DFT results

| Formula | Space group | System | Functional | Remark | CBM depth below vacuum [eV] | lab value |
|---|---|---|---|---|---|---|
| rhombohedral germanium(II) selenide | R3m | two-dimensional crystal, 2-layer stack | rev-vdW-DF2 | doubtful | 3.67 | GeSe (Pnma): electron affinity = 4.27 eV (ionisation energy less the band gap) |
| rock-salt lead monotelluride(001) surface | Fm-3m | thickness t = 9.7 Å | WC | - | 3.77 | PbTe (cubic, Fm-3m): electron affinity = 4.6 eV (298 K) |